| crystal | space group | case | functional | remark | highest zone-center phonon frequency [cm⁻¹] | expt. |
|---|---|---|---|---|---|---|
| 3R-Lu2CCl2 | - | - | r²SCAN+D3(BJ) | without LO-TO splitting | 562 | - |
| Ni2AgCuIn2 | P3m1 | -3% biaxial strain in the (11-20) plane, other dimensions held | SevenNet-l3i5 (machine-learned potential) | without LO-TO splitting | 217 | - |
| orthorhombic HfRhPtPd | Pmmm | - | SevenNet-l3i5 (machine-learned potential) | without LO-TO splitting | 200 | - |
| fluorite-type CoSi2 | Fm-3m | sheared by +6.75% between the [110] and [001] axes | HSE03 | without LO-TO splitting | 364 | - |
| monoclinic ordered Zn0.5Cd0.25Hg0.25S0.75Se0.25 | Pm | - | PBEsol | without LO-TO splitting | 313 | - |
| zincblende HgS | - | +3% biaxial strain parallel to (001), zero out-of-plane strain | LDA+SOC | without LO-TO splitting | 159 | HgS (F-43m): highest zone-centre phonon 177 cm⁻¹ (film, optical spectra) |
| trigonal NiWTe | P3m1 | - | r²SCAN+rVV10 | without LO-TO splitting | 194 | - |
| Hf2Si | I4/mcm | -1% uniaxial strain along [110] | HSE06 | without LO-TO splitting | 355 | - |
| Al2In3Ga3N8 | P3m1 | - | Hartree-Fock | without LO-TO splitting | 895 | - |
| orthorhombic Y4AsTe3 | Cmmm | - | PET-OMAD-S (machine-learned potential) | without LO-TO splitting | 210 | - |
| orthorhombic ordered Ga0.5Al0.5BAs2 | Amm2 | - | HSE06 | without LO-TO splitting | 627 | - |
| orthorhombic BaCa2S3 | Immm | - | r2SCAN | without LO-TO splitting | 253 | - |
| triclinic ordered Mg0.5Zn0.5Se0.5S0.5 | P1 | under biaxial strain of +2.4% in the (001) plane | r2SCAN | without LO-TO splitting | 342 | - |
| Ti6Nb2VZn3 | Cmmm | - | PET-OMat-S (machine-learned potential) | without LO-TO splitting | 246 | - |
| cubic HfNi3 | Pm-3m | - | SOGGA | without LO-TO splitting | 250 | - |
| monoclinic AuNCO | P21/m | - | r²SCAN+D3(BJ) | without LO-TO splitting | 2312 | - |